Simulation summary

zinc-blende gallium mononitride (+2.4% biaxial strain parallel to (110)) was studied in Tersoff (force field), where its cell volume per atom equals 11.7 Å3/atom. When unstrained GaN (P63mc) is measured, the volume is 11.52 Å³/atom (diffraction).